Compound	Space group	Case	Functional	Remark	Result	observed
MoMn3O8	P2/m	-1% biaxial strain in the (001) plane	DFT (PBE)	-	magnetization M 0.26 μB/atom	-
Ba2TiSnO6	P4/mmm	-	DFT (PBEsol)	-	density 6.659 g/cm^3; avg. NN distance rNN 2.166 angstrom; length of lattice vector a 4.068 angstrom; average Ba-site bond length (first coordination sphere) 2.864 angstrom	-
SrPbTi2O6	P4/mmm	+1% biaxial strain in the (001) plane	HSE03	-	calculated band gap Eg 3.08 eV	Pb0.5Sr0.5TiO3 (alloy): optical gap 3.55 eV (film)
SnTiO2S2	Cmmm	-	DFT (PBEsol)	-	calculated minimum direct band gap 0.540 eV	-
Fe2PtNi2	Cm	+3% biaxial strain in the (001) plane, other dimensions held	DFT (PBEsol)	-	magnetization M 1.42 μB/atom	-
Hf2SnSiO8	Pm	-	DFT (PBEsol)	-	calculated minimum direct band gap 2.743 eV	-
C40 TaSi2	P6222	-	DFT (PBEsol)	-	bulk elastic modulus 197 GPa	bulk modulus 192.5 GPa (295 K, resonant ultrasound spectroscopy)
Sn3As2	Pn-3m	-	DFT (PBEsol)	-	cell volume per atom 30.1 Å³/atom	-
V3GaO6	R3	-	MACE-MPA-0 (machine-learned potential)	doubtful	cell volume per atom 23.3 Å³/atom	-
SrSnSb	R3	-	TPSS	-	DOS within ~0.4 eV of EF 0.420 states/eV per atom	-
Sb4S3Se3	Pm	+0.5% uniaxial strain along [010]	r²SCAN+D3(BJ)	-	length of lattice vector a 11.34 angstrom; lattice parameter b 3.933 angstrom; unit cell dimension c 11.70 angstrom; density 5.222 g/cm^3; avg. NN distance rNN 2.572 angstrom; smallest first-neighbour distance of sulfur 2.460 angstrom	-
BaPbHf2O6	P4/mmm	(001) in-plane biaxial strain of -2%	DFT-LDA	-	calculated minimum direct band gap 3.591 eV	-
romarchite (SnO)	-	-	PBE+D3	without LO-TO splitting	maximum zone-center phonon frequency (no LO-TO splitting) 479 1/cm	-
Li2BiNbO6	R3	-	DFT (PBEsol)	-	average electron effective mass 0.77 m_0	-
CaNi2As2	I4/mmm	-	PET-OMat-S (machine-learned potential)	-	enthalpy of formation -0.66 eV/atom	-
Al2PAs	P3m1	+3% uniaxial strain along [0001]	GW (G₀W₀@PBE)	-	calculated band gap Eg 1.78 eV	-
Cd2SeS	-	atomically thin sheet	HSEsol	-	ionisation energy 5.57 eV	-
GeSi2N4	Pm	-3% biaxial strain in the (100) plane, other dimensions held	HSE06@PBE	-	calculated band gap Eg 5.81 eV	-
Ba2ZrTiO6	Fm-3m	(110) in-plane biaxial strain of +0.8%	DFT (PBE)	-	cell volume per atom 14.4 Å³/atom	-
BaSbCl	Cc	+0.5% uniaxial strain along [010]	SevenNet-0+D3(BJ) (machine-learned potential)	doubtful: it relaxed to a cell whose proportions differ from the given one's by over 8%	wavenumber of the lowest-lying optical phonon at the Brillouin zone centre (negative if imaginary) 32.93 1/cm	-
TaNbCo3Cu3	P-6m2	+2.4% biaxial strain in the (11-20) plane	DFT (PBEsol)	-	DOS within ~0.2 eV of EF 0.800 states/eV per atom; strain energy Es 15.28 meV/atom; half-trace of the in-plane stress tensor (compression negative) 8.255 GPa	-
orthorhombic Ba2SiO4	-	under 3 GPa pressure	DFT (PBEsol)	-	average electron effective mass 0.67 m_0	-
Na3GdBr6	R3	+0.75% [0001] uniaxial strain	DFT (PBE)	-	magnetization M 0.70 μB/atom	-
Pb2FeTaO6	P4/mmm	-	AM05	not the ground state	magnetization M 0.39 μB/atom	-
SrRuO3	I4/mcm	-	DFT-LDA	-	magnetization M 0.18 μB/atom	SrRuO3 (orthorhombic): saturation moment per atom 0.28 μB (low temperature)
Ni2GeSi	Pmc2_1	-	DFT (PBEsol)	-	longest Ni–neighbour distance in the first coordination sphere 2.723 angstrom	-
Mo4S3Se4Te	Pm	+1% [010] uniaxial strain	GFN1-xTB (tight binding)	doubtful: it relaxed to a cell whose proportions differ from the given one's by over 8%	cell volume per atom 19.3 Å³/atom	-
AlB2N3	Cm	under 4 GPa pressure	rev-vdW-DF2	-	longest Al–neighbour distance in the first coordination sphere 1.972 angstrom; relative change in volume ΔV/V0 -4.863 %	-
Sn2GeSi	P-4m2	-	LAK	doubtful: the gap is so narrow that the bands may be inverted	average electron effective mass 0.02 m_0	-
Sc5In2N7	C2/m	ordered, space group C2/m, 48% unlike pairs	PBE0	doubtful: it includes the strain energy of another functional's geometry	energy difference ΔE with respect to the C2/m arrangement having 38% dissimilar-atom pairs 4.751 meV/atom	-
zinc-blende GaAs	-	+1.5% equibiaxial strain in (110), other strain components zero	DFT (PBE)	-	avg. NN distance rNN 2.508 angstrom; smallest first-neighbour distance of arsenic 2.508 angstrom; longest As–neighbour distance in the first coordination sphere 2.520 angstrom	-
AlB2-type TiB2	P6/mmm	(11-20) in-plane biaxial strain of -2%	SevenNet-0 (machine-learned potential)	without LO-TO splitting	maximum zone-center phonon frequency (no LO-TO splitting) 891 1/cm	-